DFT results

In experiments on unstrained Nb (Im-3m), the plasma energy is 7.91 eV (from infrared Drude fit, optical), the plasma energy is 7.21 eV (from infrared Drude fit, optical) and the product of resistivity and mean free path is 3.7 10⁻¹⁶ Ω m² (the empirical constant of Goodman and Kuhn). With GGA-PBEsol, we obtain for Nb (Im-3m) (under biaxial strain of -2% in the (001) plane) an electronic DOS in a window of about ±0.2 eV centered on the Fermi energy of 1.480 states/eV per atom, a mean Fermi velocity ⟨v_F⟩ of 5.691 10⁵ m/s, an orientationally averaged unscreened plasma frequency of 9.573 eV, a ħω_p,ab of 9.675 eV, a c-axis Drude plasma frequency of 9.364 eV and a ρ × λ (directional average) of 3.764 10⁻¹⁶ Ω m².
With vdW-DF-cx, we obtain for Y6Ge3Se2S (C2/m) an electronic DOS in a window of about ±0.4 eV centered on the Fermi energy of 0.273 states/eV per atom.
With GW (G0W0 from r²SCAN), we obtain for Ba2Te2SeS (P1) a computed smallest direct gap of 2.125 eV.
With B1WC, we obtain for RbMgBi (P4/nmm) (remark: without LO-TO splitting) a top zone-centre optical mode of 248 cm-1.
Calculations on InAlTe3 (indium aluminum telluride) (Cmc21) with LDA (remark: without LO-TO splitting) yield a top zone-centre optical mode of 342 cm-1.
Calculations on CdKSbCl6 (P312) (under biaxial strain of -3% in the (0001) plane) with HSE06 yield a computed bandgap of 4.35 eV.
Calculations on Ag2InSnSb2 (silver indium tin antimonide) (R3m) with HSE06 yield a computed bandgap of 0.00 eV.
Calculations on InAl3P4 (Pmm2) (on the lattice of InAl3As4) with GGA-PBEsol yield a computed smallest direct gap of 1.516 eV.
Calculations on Mg3Mn3Se4Te2 (P3m1) (+3% biaxial strain in the (0001) plane, other dimensions held) with LDA (remark: not the ground state) yield a net magnetic moment μ of 1.25 μB per atom.
Calculations on Al5P3AsSb (R3m) with r²SCAN (remark: without LO-TO splitting) yield a top zone-centre optical mode of 459 cm-1.
Calculations on CsMg4As3 (cesium magnesium arsenide) (P4/mmm) with LDA yield a direction-averaged hole mass m_h (harmonic mean) of 0.382 m_0.
Calculations on intermetallic SrSn2 (I41/amd) with SevenNet-0 (machine-learned potential) yield a lowest ω_opt(Γ) (< 0 if imaginary) of -42.88 cm-1.
Calculations on Hf2TiTe6 (hafnium titanium telluride) (P-3m1) with optB88-vdW yield an electronic DOS in a window of about ±0.2 eV centered on the Fermi energy of 0.387 states/eV per atom.
Calculations on inverse Heusler CoMn2Si with r²SCAN (remark: doubtful) yield a formation energy of -0.34 eV/atom.
Calculations on MgSbO2F (P21/m) with HSE06 yield a computed bandgap of 4.48 eV.
With LDA, we obtain for ScTaO4 (I-4m2) (-2.25% uniaxial strain along [001]) (remark: without LO-TO splitting) a top zone-centre optical mode of 701 cm-1.
Calculations on NaLuRuH6 (sodium lutetium ruthenium hydride) (F-43m) with mBEEF yield a formation energy of -0.51 eV/atom.
With r²SCAN, we obtain for Rb2AuH5 (I4mm) (+1.2% biaxial strain in the (001) plane) a lowest ω_opt(Γ) (< 0 if imaginary) of 62.49 cm-1.
Calculations on Au6Sb3Te2Se (Cm) with r²SCAN yield a mean atomic volume of 23.4 A^3/atom.
Calculations on intermetallic MnCoPtNi (Pmmm) (under biaxial strain of +1.5% in the (001) plane) with WC yield a net magnetic moment μ of 1.47 μB per atom.
With GGA-PBEsol, we obtain for CuAu-ordered AlGaN2 (P-4m2) (at 12 GPa) a computed smallest direct gap of 3.205 eV.
Calculations on intermetallic LaZnGa3 (I-4m2) with GGA-PBEsol yield a bulk resistivity at room temperature of 29.7 μΩ-cm.
With HSE06, we obtain for intermetallic Mn2InGa (P4/mmm) a formation energy of -0.06 eV/atom.
With r²SCAN, we obtain for BeCd3Se4 (beryllium cadmium selenide) (P-43m) a mean atomic volume of 25.5 A^3/atom.
Measurements on GaAs (F-43m) find a volume of 22.59 Å³/atom (diffraction). Calculations on wurtzite GaAs (P63mc) with GGA-PBEsol yield a mean atomic volume of 22.6 A^3/atom.
With TM, we obtain for KTlAgTaSe4 (I222) a formation energy of -0.68 eV/atom.
Calculations on intermetallic MoPt2Au2 (P-3m1) (+2% [1-100] uniaxial strain, lateral dimensions fixed) with HISS yield an electronic DOS in a window of about ±0.2 eV centered on the Fermi energy of 0.534 states/eV per atom, a strain energy per atom of 7.201 meV/atom and a tension-positive uniaxial stress of 5.890 GPa.
With HSE12, we obtain for intermetallic Pd3Cd (R-3m) a mean atomic volume of 16.0 A^3/atom.
Calculations on intermetallic MgTiAg4 (Cmmm) with HSE06 yield a K_0 of 98 GPa.
Calculations on NaCu3SSe (P3m1) with r²SCAN (remark: without LO-TO splitting) yield a top zone-centre optical mode of 410 cm-1.
In experiments on unstrained CdSe (P63mc), the band gap is 1.74 eV (300 K). Calculations on CdSe (cadmium selenide) (P42/mnm) (+2.4% shear deformation between [110] and [001]) with HSE06 yield a computed smallest direct gap of 1.612 eV, a strain energy per atom of 0.686 meV/atom and a σ_shear of 0.301 GPa.
With LDA, we obtain for Zr3GeO8 (I-42m) a computed smallest direct gap of 4.152 eV.